[DFT (PBEsol)] Co₂YBaO₅ (P4/mmm, #123), spins ferromagnetic (remark: doubtful): energy of formation = -2.15 eV per atom [experiment: Co2YBaO5 (P4/mmm): formation enthalpy -2044 kJ/mol (with 5.018 oxygen atoms per formula unit, at 298 K, by solution calorimetry)]
[r2SCAN meta-GGA] NbCr₂TiO₈ (C222, #21): lattice constant a = 5.381 Å, lattice constant b = 9.507 Å, lattice constant c = 5.371 Å, density = 4.506 g/cm³, mean distance to the nearest neighbour = 1.928 Å, shortest distance from O to its first shell of neighbours = 1.899 Å